Calculations on a (001)-oriented surface of NiLaMg<sub>2</sub> in Cmcm (thickness t = 8.2 Å) with DFT-PBEsol yield an average distance from each atom to its closest neighbor of 2.718 Å, a distance between the top and bottom atomic planes of the slab of 7.160 Å and a minimum atomic pair distance r<sub>min</sub> of 2.646 Å.

With PET-OMat-S (machine-learned potential), we obtain for the (111) surface of L12 Ni3Pt in Pm-3m (6.2 Å film) a surface energy per unit area of 1.9 J/m².

Calculations on WTaS<sub>2</sub>Se<sub>2</sub> in P3m1 with DFT (LDA) (remark: doubtful) yield a density of states within about 0.4 eV of the Fermi energy of 0.360 states/eV per atom.

Calculations on a Cr<sub>Ta</sub> center (site 2 of 2) in TaSi<sub>2</sub>C<sub>3</sub> in P3m1 (site fraction 1/8) with DFT-PBEsol yield a density of states within about 0.4 eV of the Fermi energy of 0.189 states/eV per atom, a spin polarization near E<sub>F</sub> of -6.76 % and a net magnetic moment of the simulation cell (spin only) of 2.066 μB.

Calculations on a Cl<sub>O</sub> center in ordered Mg<sub>0.5</sub>Zn<sub>0.5</sub>O in R-3m (biaxially strained by -3% in the (0001) plane ({111} in cubic notation), substituted fraction 1/14) with DFT-PBEsol yield an a-axis lattice constant of 2.917 Å, a lattice parameter c of 15.52 Å, an average of the 6 shortest interatomic distances from the doping site of 2.354 Å and a per-atom volume change ΔV/V<sub>0</sub> of 4.151 %.

Calculations on a (010)-oriented surface of GeSi<sub>4</sub>C in Imm2 (thickness t = 5.5 Å) with PET-OMat-S (machine-learned potential) yield a surface energy per unit area of 1.3 J/m².

With DFT-PBE, we obtain for Al<sub>6</sub>WTi in C2/m an a-axis lattice constant of 9.283 Å, a b of 3.804 Å and a lattice parameter c of 7.677 Å.

Calculations on a neutral Cu interstitial in KMgP in Cmme (under -4.5% of biaxial strain in the (110) plane (on the ordered crystal's own axes), 24-atom cell) with DFT-PBEsol (remark: doubtful) yield a net magnetic moment of the simulation cell (spin only) of 0.111 μB and a maximum spin magnetic moment on a single atom of 0.008 μB.

Calculations on a neutral V<sub>F</sub> center (6-fold site) in BiNaCs<sub>2</sub>F<sub>6</sub> in P4/mmm (cell size N<sub>atoms</sub> = 30) with DFT-PBEsol (remark: doubtful) yield a net magnetic moment of the simulation cell (spin only) of 0.116 μB and a maximum spin magnetic moment on a single atom of 0.018 μB.

With DFT-HSE06, we obtain for GeSiN<sub>2</sub>O in Cm a calculated smallest direct gap of 5.307 eV.

Calculations on a (001)-oriented surface of lithium metagallate in P4<sub>1</sub>2<sub>1</sub>2 (thickness t = 9.6 Å) with HSE06@PBE yield an electron affinity (EA) of 3.3 eV.

With PET-OMAD-S (machine-learned potential), we obtain for zincblende cadmium(II) sulfide in F-43m a volume of 25 Å^3/atom. Measurements on CdS (F-43m) find a volume of 24.81 Å³/atom (diffraction).

Calculations on ordered Hf<sub>0.5</sub>Zr<sub>0.5</sub>Sn<sub>2</sub>S<sub>4</sub>Se<sub>2</sub> in Cm with r²SCAN+rVV10 yield a calculated electronic band gap of 0.9 eV.

With DFT-HSE06, we obtain for a (110)-oriented surface of ordered Sc<sub>0.5</sub>In<sub>0.5</sub>N in P4/mmm (thickness t = 9.1 Å) an IP of 4.3 eV.

Calculations on a free-standing 2D crystal of ordered Hf<sub>0.5</sub>Zr<sub>0.5</sub>Se<sub>2</sub> in C2/m (thickness of 2 layers) with HSE06@PBE yield a calculated smallest direct gap of 1.132 eV.

Calculations on a neutral Sc-on-Al antisite (site 2 of 2) in ScGa3Al2N6 in P3m1 (36-atom cell, from the pure elements) with RPBE (remark: doubtful: it includes the strain energy of another functional's geometry) yield an energy of formation of -0.2 eV.

With DFT-PBEsol, we obtain for the (111) surface of AuIn2 in Fm-3m (3.8 Å film) a calculated electronic band gap of 0.0 eV. Experiment gives bulk AuIn2 (Fm-3m) a band gap of 0 eV (a metal, no gap).

With HSE06@PBE, we obtain for a (110)-oriented surface of zincblende zinc(II) sulfide (thickness t = 7.7 Å) an IP of 6.9 eV. Measurements on it find an ionisation energy of 7.5 eV ((110) face, photoemission).

With DFT-PBE, we obtain for a neutral Al vacancy (site 2 of 2) in InGaAl2O6 in R3 (40-atom cell) a net magnetic moment of the simulation cell (spin only) of 3 μB and a maximum spin magnetic moment on a single atom of 0.457 μB.

With DFT-PBEsol, we obtain for Hf3ZrNb4N8 in P-6m2 a density of states within about 0.4 eV of the Fermi energy of 0.359 states/eV per atom.

Calculations on the (001) surface of wolframite InTaO4 in P2/c (10.3 Å film) with DFT-PBEsol yield an electron affinity (EA) of 4.0 eV.

Calculations on β-zirconium chloronitride with r²SCAN+rVV10 yield a CBM effective mass of 0.81 m_0.

With revPBE, we obtain for a (100)-oriented surface of Zn<sub>2</sub>CdS<sub>2</sub>Se in Imm2 (thickness t = 4.0 Å) an IP of 5.6 eV.

Calculations on a neutral V<sub>Au</sub> center in Ga<sub>2</sub>InAu<sub>2</sub> in P6<sub>3</sub>/mmc (cell size N<sub>atoms</sub> = 30) with DFT-r2SCAN yield an average outward relaxation of the first-neighbor shell around the defect of -0.172 Å and a maximum change in position of a host atom of 0.315 Å.